Computed values

Sc3InGa2N6 (C2, #5) by DFT-PBEsol => volume 11 Å3/atom
Pb2HfTiO6 (P4/mmm, #123), at 2.5 GPa by DFT-PBE => volumetric change -1.456 %
gallium selenide (P63/mmc, #194), +2% biaxial strain in the (11-20) plane by WC+SOC => calculated bandgap 0.0 eV; vs experiment: unstrained GaSe (hexagonal): band gap = 2.03 eV (298 K)
GaAlAs2 (Pmc21) by DFT-PBEsol (remark: doubtful) => average electron effective mass 0.09 m0
niobium diselenide, 2D form, -1.2% biaxial strain in its plane by DFT-PBE => average DOS within approximately ±0.2 eV of the Fermi level 0.891 states/eV per atom, total energy per atom referenced to zero strain 4.188 meV/atom, mean in-plane 2D stress (positive = tensile) -1.496 N/m
SrRuO3 (I4/mcm), +1.2% uniaxial strain along [100] by MACE-MPA-0 (machine-learned potential) => volume 13 Å3/atom; vs experiment: unstrained SrRuO3 (Pnma): volume = 12.08 Å³/atom (diffraction)
aluminum antimonide, on the lattice of GaSb by DFT-r2SCAN => bulk modulus K 62 GPa; vs experiment: unstrained AlSb (F-43m): bulk modulus = 58.2 GPa
KNbO3 (Pm-3m), on the lattice of RbNbO3 by DFT-HSE06 => calculated bandgap 2.6 eV
Pb2SSe (R-3m) by DFT-PBEsol (remark: without LO-TO splitting) => maximum zone-center phonon frequency (no LO-TO splitting) 191 cm-1
Bi4Se3Te3 (Pm, #6), +1.5% biaxial strain in the (001) plane, other dimensions held by PBE+D3(BJ) => nearest-neighbor distance averaged over all atoms 2.887 Å, minimum first-shell distance around Te 2.947 Å, distance from Te to its farthest first-shell neighbor 3.353 Å
In2NAs (P3m1), +0.5% biaxial strain in the (0001) plane by DFT-PBEsol => out-of-plane strain normal to (0001) -0.353 %
Eu4OBr6 (P63mc, #186) by PBE+U => net spin moment 2.5 μ_B/atom